crystal  symmetry  system  theory  result  observed
KLi2MnF6  P-1  -  r²SCAN+U  mass density 2.81 g/cm3; E_hull (compound itself excluded from the hull) 71 meV per atom  -
Li2AlMoO4  P2/c  -  HSE06  HSE06 band gap 2.10 eV  -
Ag2TiF7  P21  -  r²SCAN+U  energy of the lowest non-ferromagnetic order relative to the ferromagnetic state -46 meV per magnetic atom  -
α-silver antimony disulfide  C2/c  -  HSE06  computed energy band gap 2.11 eV  band gap = 1.7 eV (miargyrite)
LuFe2Si2  I4/mmm  no spin  r2SCAN  mass density 8.01 g/cm3; E_coh per atom 5.07 eV atom⁻¹; total density of states (TDOS) at EF 0.74 per eV per atom  -
Na3PaSe4  P2/c  -  r2SCAN  optical dielectric constant calculated with r2SCAN 5.46  -
Rb2LiScI6  I4/m  -  r²SCAN+rVV10  formation enthalpy -1.54 eV atom⁻¹  -
GaB4O6N  P63mc  -  r2SCAN  formation enthalpy -2.29 eV atom⁻¹  -
Mg3PtSiS7  P63  -  r²SCANh  computed energy band gap 2.18 eV  -
TlNiCl3  P63/mmc  -  r²SCAN+U  magnetic moment per atom 0.00 Bohr magnetons per atom  -
MoP2O7  Pa-3  -  r²SCAN+U  degree of spin polarisation of a current flowing in the best direction 0.0 %; largest altermagnetic band splitting 0.00 eV; mean altermagnetic spin-splitting energy ⟨ΔE⟩ 0.000 eV; energy of the lowest non-altermagnetic order relative to the lowest altermagnetic order -0.9 meV per magnetic atom  -
Rb2MgSiS4  F222  -  HSE06  computed minimum vertical gap between the valence and conduction bands 4.25 eV  -
Cs2HgF4  I4/mmm  -  HSE06  computed minimum vertical gap between the valence and conduction bands 5.29 eV  -
BeC2O4  I4/mcm  -  HSE06  computed minimum vertical gap between the valence and conduction bands 5.73 eV  -
Ba3SiO3  I-42m  -  G₀W₀@r²SCAN  computed minimum direct gap minus fundamental gap from G0W0, excluding exciton binding 0.00 eV  -
Rb2HgNiF6  Fm-3m  element: Ni  PBEsol+U+V (U and V by linear response)  Eg (PBEsol+U+V) 2.02 eV  -
EuCrO3  Pm-3m  -  PBE  computed energy band gap 0.00 eV  -
NaCo3F8  P-1  -  r²SCAN+U  formation enthalpy -2.41 eV atom⁻¹  -
La6Pd7Bi6  Cm  no spin  r2SCAN  formation enthalpy -1.02 eV atom⁻¹  -
barium cuprate  Cmcm  pH: 12  a Pourbaix diagram (r²SCAN, with tabulated energies of ions and oxides)  ΔG_pbx (pH 12, 1.23 V) 0.37 eV atom⁻¹; fraction of non-O, non-H atoms dissolved or released as gas at pH 12 and 1.23 V 50 %; volume ratio of oxygen-containing solid products to the parent phase at pH 12 and 1.23 V 0.3  -
ThFeH3  Cmcm  -  PBEsol  cell volume per atom 10.0 A^3/atom  -
Pd6TlAl  P4/mmm  -  r2SCAN  mass density 11.62 g/cm3; E_coh per atom 4.21 eV atom⁻¹; total density of states (TDOS) at EF 0.36 per eV per atom  -
tetragonal caesium pertechnetate  -  -  r2SCAN  computed minimum vertical gap between the valence and conduction bands 4.06 eV  -
NiCoO2  Fd-3m  -  PBE+U  mass density 6.34 g/cm3  -